Q: What does WC give for IrRhCo2 (Cm) (-2% uniaxial strain along [010])?
A: The computed band gap is 0.00 eV.

Task: estimate the B3LYP+D3(BJ)-ATM result for In4Sb3P (P-43m, no. 215) (uniaxial [110] strain of +0.75%).
Answer: computed smallest direct gap 0.686 eV

Task: estimate the GW (G0W0@PBE) result for Sc2Ge2Te5 (P-3m1, no. 164) (external pressure of 6 GPa).
Answer: computed band gap 0.58 eV

Task: estimate the DFT (PBEsol) result for GeZrO4 (P-4m2, no. 115) (external pressure of 4 GPa).
Answer: lattice constant a 3.416 Å, lattice constant c 5.303 Å, density 6.114 g/cm³, mean distance to the nearest neighbour 1.945 Å and mean distance from the Ge site to its 8 nearest neighbours 2.145 Å

Task: estimate the SevenNet-l3i5+D3(BJ) (machine-learned potential) result for CuBiSCl2 (Cmcm, no. 63).
Answer: volume 21.1 Å³ per atom
Experiment gives it a volume of 21.81 Å³/atom (diffraction).

Q: What does r2SCAN meta-GGA give for Ga3PSb2 (Imm2, no. 44) ((010) plane strained biaxially by -3.6%)?
A: The computed smallest direct gap is 0.559 eV.

Q: What does DFT (PBEsol) give for MnNiCl4 (P4/nbm) (remark: doubtful)?
A: The largest spin moment on one atom is 4.360 μB.

Task: estimate the HSE06 hybrid DFT result for GaAlN2 (P3m1, no. 156) ((0001) plane strained biaxially by -0.5%).
Answer: computed band gap 4.16 eV

Task: estimate the PET-OMAD-S (machine-learned potential) result for B2 PtAl (Pm-3m) (remark: without LO-TO splitting).
Answer: highest zone-center phonon frequency 226 cm⁻¹

Task: estimate the DFT (PBE) result for Tl3SbTe3 (R3m) (+4.5% shear strain between [1-100] and [0001]).
Answer: mean electron effective mass 0.20 electron masses

Q: What does PET-OMat-S (machine-learned potential) give for ScInN2 (Cmmm, no. 65)?
A: The volume is 12.3 Å³ per atom.

Task: estimate the DFT-LDA result for 1T-TiTe2 (P-3m1, no. 164).
Answer: volume 24.6 Å³ per atom
Experiment gives it a volume of 26.76 Å³/atom (diffraction).

Task: estimate the DFT (PBEsol) result for CaCdAsI (Pmm2, no. 25).
Answer: formation energy -0.72 eV per atom

Task: estimate the DFT (PBEsol) result for IrPt3Ni4Si8 (Pm, no. 6) (uniaxial [100] strain of -0.8%).
Answer: volume 13.3 Å³ per atom

Q: What does rev-vdW-DF2 give for BP (P63/mmc, no. 194) (remark: doubtful)?
A: The shear modulus (Hill average) is 47.84 GPa, the Young's modulus (Hill average) is 117.3 GPa, the elastic constant C11 is 400.8 GPa, the elastic constant C12 is 110.9 GPa, the elastic constant C13 is -0.64 GPa and the elastic constant C33 is 29.24 GPa.
Experiment gives BP (F-43m) a shear modulus of 136 GPa and a Young's modulus of 324 GPa.

Q: What does revTPSS give for fcc Au?
A: The density of states within about 0.2 eV of the Fermi level is 0.279 states/eV per atom, the mean Fermi velocity is 13.57 10⁵ m/s, the shear modulus (Hill average) is 29.86 GPa, the Young's modulus (Hill average) is 84.82 GPa, the elastic constant C11 is 199.0 GPa and the elastic constant C12 is 167.1 GPa.
Measurements on Au (Fm-3m) find a shear modulus of 28.5 GPa (polycrystal, hard drawn), a Young's modulus of 79 GPa (fcc, 293 K, annealed), a C11 of 192.44 GPa (single crystal, 296.5 K) and a C12 of 157 GPa (fcc).

Task: estimate the PET-OMat-S (machine-learned potential) result for Ni2WSb (Fm-3m, no. 225).
Answer: volume 14.5 Å³ per atom

Task: estimate the DFT (PBE) result for WMo6 (R-3, no. 148) (-3% biaxial strain in (0001), no Poisson relaxation).
Answer: computed band gap 0.00 eV

Task: estimate the DFT (PBEsol) result for CuCo2BiO4 (C2/m, no. 12) (external pressure of 20 GPa).
Answer: longest distance from Cu to its first shell of neighbours 2.048 Å and change in volume -9.189 %

Task: estimate the DFT (PBEsol) result for Ti2HgN2 (P4mm, no. 99) (remark: doubtful: it relaxed to a cell whose proportions differ from the given one's by over 8%).
Answer: volume 15.6 Å³ per atom

Q: What does DFT (PBE) give for WRuO4 (Cmmm, no. 65)?
A: The density of states within about 0.2 eV of the Fermi level is 0.489 states/eV per atom.

Q: What does PBE+D3(BJ) give for Ga4TeSe2S (P3m1, no. 156)?
A: The hole mass (harmonic mean over directions) is 0.261 m_e, the shear modulus (Hill average) is 18.35 GPa, the Young's modulus (Hill average) is 45.82 GPa, the elastic constant C11 is 88.51 GPa and the elastic constant C12 is 22.01 GPa.

Q: What does r2SCAN meta-GGA give for WTiO4 (Cmmm, no. 65) ((010) plane strained biaxially by +3%)?
A: The longest distance from O to its first shell of neighbours is 2.034 Å and the strain normal to the (010) plane is -1.362 %.

Task: estimate the MACE-MPA-0+D3(BJ) (machine-learned potential) result for Zr3HfO8 (Amm2, no. 38).
Answer: formation energy -3.61 eV per atom

Task: estimate the DFT (PBE) result for SbNbO4 (Cmmm, no. 65) (remark: doubtful: it includes the strain energy of another functional's geometry).
Answer: formation energy -1.93 eV per atom

Task: estimate the DFT (PBE) result for HfGeTi2O8 (P422) (at 5 GPa).
Answer: change in volume -2.353 %

Q: What does BLYP give for Pb3SnTi2O9 (Cm, no. 8) (uniaxial [010] strain of +0.5%) (remark: doubtful: the cell may not be fully relaxed)?
A: The computed band gap is 2.36 eV.

Q: What does DFT (PBE) give for MnSn2 (I4/mcm)?
A: The density of states within about 0.2 eV of the Fermi level is 0.550 states/eV per atom, the spin polarisation near the Fermi level is -25.28 % and the largest spin moment on one atom is 2.348 μB.
Experiment gives it an ordered moment of 2.33 μB (for Mn).

Q: What does DFT (PBEsol) give for B1 InSb?
A: The density of states within about 0.4 eV of the Fermi level is 0.584 states/eV per atom and the energy relative to the wurtzite structure is 73.70 meV/atom.

Q: What does optB88-vdW give for SnSi3Ge4 (Amm2, no. 38) (uniaxial [010] strain of +1.2%)?
A: The computed band gap is 0.00 eV.

Task: estimate the PBE+D3(BJ) result for rock-salt BiSe.
Answer: density of states within about 0.2 eV of the Fermi level 0.725 states/eV per atom, mean Fermi velocity 9.815 10⁵ m/s and energy relative to the P-3m1 structure 140.4 meV/atom

Q: What does BLYP give for cubic perovskite CsCdBr3?
A: The bulk modulus is 21 GPa.